Calculated properties

At the PW91 level, InAlO3 [R3c] (-1% uniaxial strain along [1-100]) shows a calculated band gap of 2.56 eV. At the DFT-PBEsol level, Ge2SiN4 [R3m] (biaxially strained by +4.5% in the (11-20) plane) shows a calculated band gap of 1.28 eV. At the rSCAN level, ZrVMn [Imma] shows a calculated band gap of 0.00 eV. According to DFT-PBEsol, CoCu2Ni [Cmmm] has a calculated band gap of 0.00 eV. According to HSE06@PBE, CaZrO3 [P3m1] (biaxially strained by -1% in the (0001) plane) has a calculated band gap of 5.55 eV. According to DFT-PBEsol, LaNbO4 [P-4m2] (12 GPa) has a calculated band gap of 1.35 eV. Measurements on LaNbO4 (monoclinic fergusonite, C2/c) at ambient pressure find a band gap of 4.35 eV (powder, UV-vis diffuse reflectance). At the PBE0@PBE level, an isolated sheet of InSe (+3% equibiaxial in-plane strain) shows a calculated band gap of 2.15 eV. At the PBE0@PBE level, Ba2ZrPbO6 [Fm-3m] (+1.5% biaxial strain in the (111) plane) shows a calculated band gap of 4.39 eV.